Calculated properties

- ZnCd2Hg3Te6 (space group P3m1, No. 156): PET-MAD-S 1.6+D3(BJ) (machine-learned potential) Hill shear modulus 13.03 GPa, isotropic Young's modulus in the Voigt–Reuss–Hill (VRH) scheme 35.45 GPa, elastic stiffness constant C11 63.41 GPa, elastic stiffness constant C12 32.25 GPa, elastic stiffness constant C13 28.87 GPa, elastic stiffness constant C33 73.49 GPa
- Sn2GeSi (space group C2, No. 5), +2.4% uniaxial strain along [100], other dimensions held: DFT-PBEsol lowest ω_opt(Γ) (< 0 if imaginary) 52.31 cm⁻¹
- Cu3Pt (space group R-3m, No. 166): HSE12s average volume per atom 13.2 Å³ per atom
- AgP3O6 (space group P2/m, No. 10): DFT-PBEsol mean first-shell distance at the P site 2.156 angstrom
- ZnTiF6 (zinc fluorotitanate) (space group Fm-3m, No. 225), +1.5% biaxial strain in the (001) plane: DFT-PBEsol total (electronic + ionic) dielectric constant 9.7
- chalcopyrite copper indium selenide (space group I-42d, No. 122): DFT (r2SCAN) average volume per atom 24.6 Å³ per atom [experiment: volume 24.30 Å³/atom (293 K, diffraction)]
- Ni5Al (space group Cmmm, No. 65): EAM (force field) (remark: without LO-TO splitting) maximum zone-center phonon frequency (no LO-TO splitting) 368 cm⁻¹
- CsCaP (space group P4/nmm, No. 129), at 8 GPa: DFT-PBEsol calculated electronic band gap 1.19 eV